* AgPt₅P (P4/mmm): PET-OMat-S (machine-learned potential) average volume per atom 15.8 Å³ per atom
* BaF2 (P63/mmc): DFT-PBEsol average volume per atom 16.4 Å³ per atom; vs observed: BaF2 (Fm-3m): volume = 19.86 Å³/atom (diffraction)
* L10 CoPt (P4/mmm): DFT (LDA) average volume per atom 12.6 Å³ per atom; vs observed: volume = 13.34 Å³/atom (diffraction)
* Ni₄Pd₃Mn (I4/mmm): rVV10 average volume per atom 13.2 Å³ per atom